Task: estimate the PET-OMat-S (machine-learned potential) result for orthorhombic Co1 Cu5 Mn1 Pd1 (Pmm2).
Answer: mean atomic volume 12.4 Å³/atom

Task: estimate the PET-OMAD-S (machine-learned potential) result for rutile tin(IV) oxide.
Answer: mean atomic volume 12.2 Å³/atom
Experiment gives it a volume of 11.92 Å³/atom (diffraction).

Task: estimate the optB88-vdW result for monoclinic Al2 Bi3 Ga2 Sb1 (Pm).
Answer: mean atomic volume 29.8 Å³/atom

Task: estimate the PET-MAD-S 1.6 (machine-learned potential) result for B1 zirconium(IV) carbide (uniaxial [001] strain of +4.5%).
Answer: mean atomic volume 13.6 Å³/atom
As measured, unstrained ZrC (Fm-3m) has a volume of 12.98 Å³/atom (298 K, diffraction).

Task: estimate the PET-OMAD-S (machine-learned potential) result for trigonal As1 Ga3 P2 (P-3m1).
Answer: mean atomic volume 17.2 Å³/atom

Task: estimate the DFT-PBE result for spinel zinc indate (Fd-3m) (uniaxial [001] strain of +1.2%).
Answer: mean atomic volume 13.3 Å³/atom

Q: What does DFT-PBEsol give for monoclinic Ge1 O4 Si1 (P2_1) ((001) in-plane biaxial strain of -1%)?
A: The mean atomic volume is 14.5 Å³/atom.

Q: What does EAM (force field) give for tetragonal Al1 Co2 Ti1 (P4/mmm)?
A: The mean atomic volume is 13.9 Å³/atom.

Task: estimate the PBE+D3(BJ) result for rhombohedral As1 B1 In1 P1 (R3m).
Answer: mean atomic volume 19.6 Å³/atom

Q: What does WC give for tetragonal InP (indium monophosphide) (I4/mcm)?
A: The mean atomic volume is 20.7 Å³/atom.
In experiments on InP (F-43m), the volume is 25.03 Å³/atom (diffraction).

Q: What does DFT-PBE give for rhombohedral Mo6 Ni1 Se8 (R-3)?
A: The mean atomic volume is 20.1 Å³/atom.

Q: What does DFT-PBE give for orthorhombic Al1 As1 In3 Sb3 (Pmmm) (uniaxial [100] strain of -0.8%)?
A: The mean atomic volume is 26.4 Å³/atom.

Task: estimate the DFT-PBE result for GaBiO4 (P3121).
Answer: mean atomic volume 16.9 Å³/atom

Task: estimate the DFT (LDA) result for cubic Ag1 Cd2 Mg1 (Fm-3m).
Answer: mean atomic volume 18.0 Å³/atom

Task: estimate the PET-OMAD-S (machine-learned potential) result for tetragonal BaSrTi2O6 (BST 50/50) (P4/mmm).
Answer: mean atomic volume 12.2 Å³/atom

Q: What does PBE+U give for hexagonal Cu1 Gd3 Ge1 S7 (P6_3)?
A: The mean atomic volume is 21.1 Å³/atom.

Q: What does MACE-MPA-0 (machine-learned potential) give for cubic O4 Si1 Sn1 (F-43m)?
A: The mean atomic volume is 22.9 Å³/atom.

Task: estimate the DFT-PBE result for tetragonal Ge1 Si3 (P-4m2).
Answer: mean atomic volume 21.1 Å³/atom

Q: What does DFT-PBE give for trigonal Mn2 Pd3 Sn1 (P-3m1)?
A: The mean atomic volume is 16.1 Å³/atom.

Task: estimate the PET-MAD-S 1.6 (machine-learned potential) result for TaNbMoSi6 (P2) (+2% uniaxial strain along [001]).
Answer: mean atomic volume 14.2 Å³/atom

Task: estimate the MEAM (force field) result for PdNi (Pm-3m).
Answer: mean atomic volume 13.1 Å³/atom

Q: What does DFT-r2SCAN give for tetragonal In1 Sn1 Te2 (P4/mmm) ((001) in-plane biaxial strain of +0.5%)?
A: The mean atomic volume is 31.6 Å³/atom.

Task: estimate the DFT-PBE result for tetragonal Bi1 Cl6 Na1 Rb2 (P4/mmm).
Answer: mean atomic volume 34.0 Å³/atom

Task: estimate the DFT (LDA) result for monoclinic Br1 I1 In2 (Cm) ((001) in-plane biaxial strain of -1%).
Answer: mean atomic volume 30.7 Å³/atom